DFT results

Task: estimate the rev-vdW-DF2 result for vanadyl arsenate (VAsO5) [P4/nmm] (remark: doubtful: two programs disagree under rev-vdW-DF2).
Answer: electron band mass 1.73 m₀

Q: What does r2SCAN give for C10H6Cl2N2S2 [P-1] (under 3 GPa pressure)?
A: The electron band mass is 0.84 m₀.

Q: What does rVV10 give for xenon (Xe) [Im-3m]?
A: The electron band mass is 0.36 m₀.

Task: estimate the LAK result for CsAlS2 [R-3m].
Answer: electron band mass 0.47 m₀

Q: What does LDA give for molybdenum diselenide (MoSe2) [P-6m2]?
A: The electron band mass is 0.63 m₀.
Experiment gives MoSe2 (1H monolayer, P63/mmc) an electron mass of 0.8 m_e (monolayer, temperature dependence of Shubnikov-de Haas oscillation amplitude).

Task: estimate the TPSS result for hexagonal cadmium selenide (+4.5% shear deformation between [11-20] and [0001]).
Answer: electron band mass 0.08 m₀
Experiment gives unstrained CdSe (wurtzite, P63mc) an electron mass of 0.13 m_e (300 K).

Task: estimate the GLLB-SC result for C4Cl4S3 [P-1] (under 1.5 GPa pressure).
Answer: electron band mass 1.86 m₀

Q: What does PBEsol give for BaRa2Sc3Si3H3 [R3] (remark: doubtful: it relaxed to a cell whose proportions differ from the given one's by over 8%)?
A: The electron band mass is 0.44 m₀.

Q: What does r2SCAN+D3(BJ) give for C12H12CrO6 [R3] (at 1 GPa) (remark: doubtful: two programs disagree under rVV10)?
A: The electron band mass is 6.14 m₀.

Task: estimate the SOGGA result for Mg8TiSi3S16 [Pm].
Answer: electron band mass 2.57 m₀

Q: What does r2SCAN+rVV10 give for Sn2H2Cl4 [P21/c] (remark: doubtful)?
A: The electron band mass is 1.56 m₀.

Task: estimate the r2SCAN+D3(BJ) result for anorpiment (diarsenic trisulfide) (under 1 GPa pressure).
Answer: electron band mass 0.72 m₀

Q: What does rMS-RPBEl give for Si2H2Cl4 [P21/c] (remark: doubtful)?
A: The electron band mass is 2.07 m₀.

Task: estimate the PBEsol result for the potassium iron oxide K6Fe2O5 [Cm] (-0.8% [001] uniaxial strain) (remark: doubtful).
Answer: electron band mass 2.50 m₀

Task: estimate the r2SCAN result for the lanthanum aluminum lutetium oxide La2AlLuO6 [Pm] (-1% [001] uniaxial strain).
Answer: electron band mass 0.56 m₀

Task: estimate the HSE06 result for alpha-nickel molybdate ((100)-plane biaxial strain: +2.4%, cell clamped out of plane) (remark: doubtful).
Answer: electron band mass 1.57 m₀

Task: estimate the AM05 result for the gold aluminum selenide AuAlSe2 [I-42d] (remark: doubtful: the gap is so narrow that the bands may be inverted).
Answer: electron band mass 0.05 m₀

Task: estimate the r2SCAN result for the yttrium scandium aluminum nitride YSc2Al2N5 [C2/m] ((001) biaxial strain, ε = -1%) (remark: doubtful).
Answer: electron band mass 0.39 m₀

Task: estimate the TASK result for C8H12S4 [P-1] (at 1 GPa).
Answer: electron band mass 2.13 m₀

Task: estimate the r2SCAN result for WMo3Se8 [P-6m2].
Answer: electron band mass 0.56 m₀

Q: What does PBEsol give for ordered Sn1.5GeSi0.5N4 [R3m]?
A: The electron band mass is 0.21 m₀.

Q: What does MS2 give for GaAl5P5As [P3m1]?
A: The electron band mass is 0.34 m₀.

Q: What does vdW-DF-cx give for Ba2GeSe2S2 [P21/m] (remark: doubtful)?
A: The electron band mass is 0.64 m₀.

Task: estimate the r2SCAN+D4 result for C17H22B10 [P-1] (remark: doubtful: the cell isn't fully relaxed).
Answer: electron band mass 5.85 m₀

Task: estimate the LAK result for Sr3AsClBr2 [P4/mmm] ((001) biaxial strain, ε = +1%).
Answer: electron band mass 0.43 m₀

Q: What does r2SCAN give for NaLiGeTeO6 [R3] ((0001) biaxial strain, ε = +2%)?
A: The electron band mass is 0.48 m₀.

Q: What does r2SCAN give for SrSnN2O8 [C2/m]?
A: The electron band mass is 0.64 m₀.

Task: estimate the vdW-DF-C09 result for BaLa2O4 [Cmcm] (+1.5% uniaxial strain along [100], other dimensions held).
Answer: electron band mass 0.75 m₀

Q: What does rev-vdW-DF2 give for ordered Al2S2Te0.5Se0.5 [Cm]?
A: The electron band mass is 0.60 m₀.

Q: What does rev-vdW-DF2 give for NaBaPbNbO6 [F-43m]?
A: The electron band mass is 0.29 m₀.

Task: estimate the PBEsol result for Cd3S2Te [Cm] ((001)-plane biaxial strain: +4.5%, cell clamped out of plane).
Answer: electron band mass 0.07 m₀

Task: estimate the PBEsol result for Li4Sr4Bi3Sb [I4mm] (+1.5% uniaxial strain along [100]) (remark: doubtful).
Answer: electron band mass 0.15 m₀